Simulation summary

[PBEsol] Y₂CdSe₄ [P3m1], P3m1 ordering, 25% unlike pairs: energy relative to the P-6m2 order = 86.00 meV/atom
[PBE] ZrTiN₂ [R-3m], +1.6% isotropic strain within the (0001) plane: volume = 11.1 Å³ per atom
[PBE] Ca₂MgPbGe₂ [P-4m2], P-4m2 ordering, 100% unlike pairs: volume = 28.5 Å³ per atom
[LDA] Rb₄SnS₄ [P-43m], using the Cs₄SnS₄ cell parameters: computed band gap = 1.70 eV
[LDA] Cd₃HgZn₂Se₆ [P3m1] (remark: doubtful: it includes the strain energy of another functional's geometry): energy of formation = -0.46 eV per atom
[PBE] Ti₄HfCN₄ [R3m], uniaxial strain ∥ [11-20]: +2%, transverse dimensions constant: density of states within about 0.2 eV of the Fermi level = 0.396 states/eV per atom, energy relative to the unstrained cell = 5.904 meV/atom, uniaxial stress, positive in tension = 9.326 GPa
[PBEsol] B2 WMo [Pm-3m], starting from the CsCl-type structure: density of states within about 0.2 eV of the Fermi level = 0.539 states/eV per atom, shear modulus (Hill average) = 142.9 GPa, Young's modulus (Hill average) = 370.1 GPa, elastic constant C11 = 521.6 GPa, elastic constant C12 = 190.9 GPa, elastic constant C44 = 129.6 GPa
[PBE+U] FeBiGaO₄ [Imma]: volume = 13.4 Å³ per atom
[PBE] NiCu₇ [Cmmm], under 8 GPa: density of states within about 0.2 eV of the Fermi level = 0.366 states/eV per atom
[PBEsol] cubic perovskite YAlO₃ (remark: without LO-TO splitting): top optical phonon = 789 cm⁻¹
[LDA] Ru2MnSn [Fm-3m] (remark: not the ground state): density of states within about 0.2 eV of the Fermi level = 0.718 states/eV per atom, mean Fermi velocity = 2.771 10⁵ m/s, spin polarisation near the Fermi level = 91.31 %, largest spin moment on one atom = 2.876 μB [experimental value: ordered moment 3.4 μB (for Mn, 15 K, neutron powder diffraction)]
[PBEsol] CoNiSi₄ [R-3m], [11-20] axis strained uniaxially by -1%: lattice constant c = 37.14 Å, density = 5.046 g/cm³, mean distance to the nearest neighbour = 2.278 Å, shortest distance from Si to its first shell of neighbours = 2.248 Å, longest distance from Si to its first shell of neighbours = 2.676 Å, mean transverse strain = 0.305 %
[PBEsol] B1 AgBr, -1% isotropic strain within the (111) plane: lattice constant a = 5.666 Å, density = 6.859 g/cm³, mean distance to the nearest neighbour = 2.833 Å, shortest distance from Ag to its first shell of neighbours = 2.833 Å, longest distance from Ag to its first shell of neighbours = 2.833 Å, strain normal to the (111) plane = 1.549 % [experimental value: unstrained AgBr (Fm-3m): density 6.48 g/cm³ (298 K); unstrained AgBr (fcc, Fm-3m): a = 5.77 Å]
[PBEsol] ScAl2As3 [P-6m2]: volume = 18.7 Å³ per atom
[HSE06@PBE] BaAu₂Se₄ [I4₁/a]: computed smallest direct gap = 0.988 eV
[PBEsol] GeO₂ [C2/c]: lattice constant a = 9.183 Å, lattice constant b = 4.965 Å, lattice constant c = 9.050 Å, density = 3.688 g/cm³, mean distance to the nearest neighbour = 1.737 Å, β of the conventional cell = 114.0 ° [experimental value: GeO2 (rutile structure, P42/mnm): density 6.279 g/cm³ (298 K)]
[CHGNet 0.3.0 (machine-learned potential)] WZ GaAs: volume = 23.9 Å³ per atom [experimental value: GaAs (F-43m): volume 22.59 Å³/atom (diffraction)]
[LDA] Nb₃TiN₄ [P-6m2]: density of states within about 0.2 eV of the Fermi level = 0.348 states/eV per atom
[PBEsol] CoRhAl₂ [P4/mmm]: density of states within about 0.2 eV of the Fermi level = 0.352 states/eV per atom, mean Fermi velocity = 3.842 10⁵ m/s, Drude plasma energy (mean over directions) = 4.241 eV, Drude plasma energy (in the basal plane) = 4.230 eV, Drude plasma energy (along c) = 4.263 eV, resistivity times mean free path, ρλ (mean over directions) = 17.28 10⁻¹⁶ Ω m²
[SevenNet-l3i5 (machine-learned potential)] InGaAsN [I212121]: volume = 19.0 Å³ per atom
[PBE] Co [Im-3m]: density = 8.849 g/cm³, mean distance to the nearest neighbour = 2.431 Å, lattice constant a = 2.807 Å, shortest distance from Co to another atom = 2.431 Å [experimental value: a = 2.82 Å (bcc); Co (hcp, P63/mmc): density 8.86 g/cm³ (293 K)]
[PET-MAD-S 1.6 (machine-learned potential)] RuSbS [P2₁/c]: volume = 18.5 Å³ per atom
[PBE] CaF2-type PtAl₂: energy of formation = -0.87 eV per atom [experimental value: formation enthalpy -252 kJ/mol (quoted from the de Boer and Pretorius compilations)]
[PBE] Ge2SiN4 [Cc] (remark: doubtful): hole mass (harmonic mean over directions) = 1.325 m_e